DFT results

MgSnSe2 [P4/nmm]; rVV10; formation energy from the elements: -0.59 eV atom⁻¹
CsCl-type CaPd [Pm-3m]; SCAN; volume: 21.4 Å³/atom
TiAuLi2 [P4/mmm], on the lattice of TiAuCu2; GGA-PBE; computed energy band gap: 0.00 eV
B2 CoFe [Pm-3m], at 3 GPa; GGA-PBEsol; volume: 11.0 Å³/atom; vs experimental value: CoFe (Pm-3m) at ambient pressure: volume 11.66 Å³/atom (diffraction)
Na5LiSe6 [P-62m], at 1.5 GPa; DFT-LDA; electronic density of states near the Fermi level (within about 0.4 eV): 0.366 states/eV per atom
InGa2AlO6 [Cm], +1% equibiaxial strain in (010); GGA-PBE (remark: doubtful); mh* (harmonic average over directions): 4.648 m_e
BaMn2As2 [I4/mmm]; GGA-PBE (remark: not the ground state); volume: 20.5 Å³/atom
YSc2In2N5 [Cm]; DFT-LDA (remark: doubtful: it includes the strain energy of another functional's geometry); E − E(C2/m ordering): 7.866 meV/atom
AlBN2 [Pmm2]; rev-vdW-DF2; me*: 0.48 m_e
Ga4SeTe5 [Cm]; rev-vdW-DF2; volume: 27.3 Å³/atom
2H-SnS2 [P-3m1], +1% equibiaxial strain in (0001); PBEsol+D3(BJ); elastic strain energy: 1.726 meV/atom; mean in-plane stress σ∥ (positive = tensile): 1.298 GPa
Re2SeS3, sheet; PET-OMat-S (machine-learned potential); formation energy from the elements: -0.34 eV atom⁻¹